Calculated properties

Within GW (G₀W₀@HSE06), SrLa2Se2F4 (I4/mmm) is found to have a calculated minimum direct energy gap of 3.139 eV.
When MgGeN2 (Pna21) is measured, the band gap is 4.28 eV (film, optical transmittance). MgGeN2 (I-42d) (biaxial ε_∥ = -2.4%, (110) plane) was studied in revTPSS, where its calculated minimum direct energy gap equals 2.786 eV.